- orthorhombic lanthanum sulfide (space group Pnma, orthorhombic): vdW-DF-cx cell volume per atom 24 Å^3/atom [experiment: volume 25.78 Å³/atom (diffraction)]
- 1T-CrTe2 (space group P-3m1): GGA-PBEsol cell volume per atom 24 Å^3/atom
- BaTi4O9 (space group Pmmn): GGA-PBE cell volume per atom 13 Å^3/atom
- orthorhombic ZnYCsSe₃ (space group Cmcm, orthorhombic): PBE+D3 cell volume per atom 29 Å^3/atom [experiment: volume 29.82 Å³/atom (153 K, diffraction)]
- EuCdGeS4 (space group Ama2): BEEF-vdW cell volume per atom 25 Å^3/atom
- tetragonal cerium dicarbide: optB88-vdW cell volume per atom 15 Å^3/atom [experiment: volume 16.21 Å³/atom (diffraction)]
- B2 RuGa (space group Pm-3m): PET-OMat (a learned potential that was trained on PBE), at its own relaxed structure and not DFT's cell volume per atom 14 Å^3/atom [experiment: volume 13.64 Å³/atom (diffraction)]
- AlB2-type niobium diboride: HSE cell volume per atom 9 Å^3/atom
- Fe2VSn (space group Fm-3m): RPBE cell volume per atom 14 Å^3/atom [experiment: volume 13.23 Å³/atom (diffraction)]
- orthorhombic CaZrO3 (space group Pnma): revTPSS cell volume per atom 13 Å^3/atom [experiment: volume 12.87 Å³/atom (diffraction)]
- C15 Co₂Hf (space group Fd-3m, cubic): r²SCAN cell volume per atom 14 Å^3/atom [experiment: volume 13.68 Å³/atom (diffraction)]
- demicheleite-(I) (bismuth sulfoiodide) (space group Pnma, orthorhombic): GGA-PBEsol cell volume per atom 30 Å^3/atom [experiment: volume 29.62 Å³/atom (diffraction)]
- Bi2Ga4O9 (space group Pbam): HSE06+D3 cell volume per atom 13 Å^3/atom [experiment: volume 12.27 Å³/atom (293 K, diffraction)]
- lillianite Bi₂Pb₃S₆: BLYP cell volume per atom 29 Å^3/atom [experiment: volume 25.89 Å³/atom (diffraction)]
- trigonal Bi₂Cs₃I₆Cl₃ (space group P-3m1, trigonal): LAK cell volume per atom 44 Å^3/atom
- C15 LaPt2 (space group Fd-3m): GGA-PBE cell volume per atom 20 Å^3/atom [experiment: volume 19.63 Å³/atom (diffraction)]
- orthorhombic potassium chromate (space group Pnma, orthorhombic): r2SCANh cell volume per atom 16 Å^3/atom [experiment: volume 16.84 Å³/atom (diffraction)]
- Fe2P-type Pt₂Ge (space group P-62m, hexagonal): vdW-DF3-opt2 cell volume per atom 16 Å^3/atom
- scheelite YLF: rev-vdW-DF2 cell volume per atom 12 Å^3/atom [experiment: volume 11.93 Å³/atom (diffraction)]
- xenotime-type scandium phosphate: AM05 cell volume per atom 10 Å^3/atom [experiment: volume 10.43 Å³/atom (diffraction)]
- monoclinic BiRbGeS₄ (space group P2₁/c, monoclinic): GGA-PBE cell volume per atom 29 Å^3/atom [experiment: volume 27.41 Å³/atom (153 K, diffraction)]
- 3R-zirconium dichloride: LAK cell volume per atom 22 Å^3/atom [experiment: volume 21.33 Å³/atom (diffraction)]
- orthorhombic barium titanium germanate (space group Cmm2, orthorhombic): revPBE+D3 cell volume per atom 16 Å^3/atom [experiment: volume 15.61 Å³/atom (diffraction)]
- monoclinic Mo₄Y₂O₁₅ (space group P2₁/c, monoclinic): LAK cell volume per atom 16 Å^3/atom [experiment: volume 15.79 Å³/atom (293 K, diffraction)]